Measurements on NbPd3 (Pmmn) find a volume of 15.06 Å³/atom (diffraction). Within DFT-r2SCAN, β-NbPd3 (space group No. 59) is found to have a volume per atom of 15.3 Å^3/atom. Ta8Ag (space group No. 139) was studied in DFT-r2SCAN, where its volume per atom equals 17.9 Å^3/atom. Measurements on MoO3 (Pnma) find a volume of 12.69 Å³/atom (diffraction). MoO3 (space group No. 40) was studied in r2SCAN+U, where its volume per atom equals 15.9 Å^3/atom. Y2Bi2As2Se3 (space group No. 164) was studied in r2SCAN+D4, where its volume per atom equals 27.4 Å^3/atom. TbSbTe3 (space group No. 160) was studied in r2SCAN+rVV10, where its volume per atom equals 33.4 Å^3/atom. AgInSnSe4 (space group No. 82) was studied in r2SCAN+rVV10, where its volume per atom equals 27.9 Å^3/atom. Ag8ScAs7Se16 (space group No. 2) was studied in r2SCANh, where its volume per atom equals 22.2 Å^3/atom. La2ZnO4 (space group No. 138) was studied in DFT-r2SCAN, where its volume per atom equals 14.1 Å^3/atom.